DFT results

SevenNet-l3i5 (machine-learned potential) run on AlGa2PAs2 (space group I-4m2) (remark: without LO-TO splitting) finished: highest optical phonon frequency at Γ = 358 cm^-1
HSE run on AuIrFe₂ (space group C2/m) (remark: doubtful: this method may have relaxed the cell to another structure than the given one) finished: magnetization M = 1.9 μ_B/atom
PBEsol+DMFT run on CuSiSO₂ (space group Pmc2₁) finished: maximum long-time d-shell magnetic moment in the paramagnetic phase = 0.049 Bohr magnetons, largest unscreened (instantaneous) d-shell local moment = 0.386 Bohr magnetons, effective mass enhancement = 1.022
vdW-DF-cx run on MoZr₂TiN₄ (space group P3m1) finished: magnetization M = 0.0 μ_B/atom
DFT-LDA run on SnCl2 (space group C2/m), +2.4% biaxial strain in the (100) plane, other dimensions held finished: E_strain = 6.830 meV per atom, average in-plane normal stress (+ tensile, − compressive) = 1.700 GPa
vdW-DF2 run on AgRuLu₂C (space group P4/mmm) finished: density of states within about 0.2 eV of the Fermi energy = 0.488 states/eV per atom, GH = 50.68 GPa, Young's modulus E in the Hill approximation = 131.0 GPa, elastic stiffness coefficient c11 = 184.7 GPa, elastic stiffness coefficient c12 = 34.93 GPa, elastic stiffness coefficient c13 = 55.79 GPa
MACE-MPA-0 (machine-learned potential) run on Ti₄WC₅ (space group P6̄m2) (remark: without LO-TO splitting) finished: highest optical phonon frequency at Γ = 612 cm^-1
DFT-LDA run on PtBaSe (space group P6₃/mmc) (remark: doubtful: it includes the strain energy of another functional's geometry) finished: E_f = -1.2 eV atom⁻¹
r²SCAN run on ordered AgSe₀.₇₅S₀.₂₅ (space group Pm) finished: E_f = -0.1 eV atom⁻¹
r²SCAN run on rhombohedral barium bismuth oxide (space group R3̄), +1.6% [0001] uniaxial strain finished: V/N = 17 Å^3/atom [expt.: unstrained BaBiO3 (R-3): volume 16.58 Å³/atom (diffraction)]
HSE run on NiCoLaAs₂ (space group I4̄m2), uniaxial [001] strain of -3%, laterally clamped finished: magnetization M = 0.4 μ_B/atom
PET-OMat-S (machine-learned potential) run on GaAl4N5 (space group Immm), +1.5% uniaxial strain along [010] finished: κl,avg (300 K) = 19.36 W/(m·K), κl,avg (300 K, no isotope scattering) = 19.44 W/(m·K)
EAM (force field) run on CuPdCo (space group Imm2) finished: incompressibility = 148 GPa
r²SCAN run on In₂Sc₃Y₂N₇ (space group R3m) finished: static dielectric constant = 46
HSE06+D3(BJ) run on vanadyl molybdate (space group P4/n) finished: maximum atom-resolved spin moment = 0.750 Bohr magnetons [expt.: ordered moment 0.41 μB (for V, 2 K, neutron powder diffraction)]
GGA-PBEsol run on HfTi3Zn4 (space group I4/mmm) finished: density of states within about 0.2 eV of the Fermi energy = 0.983 states/eV per atom